We ran r²SCAN+D3(BJ)-ATM+SOC on L12 HfPt3 and found that its atomic volume is 16.0 Å3/atom. When HfPt3 (P63/mmc) is measured, the volume is 15.83 Å³/atom (diffraction).
When tetragonal Sr2LaCu in P4mm is calculated with DFT-PBEsol, the atomic volume is 35.0 Å3/atom.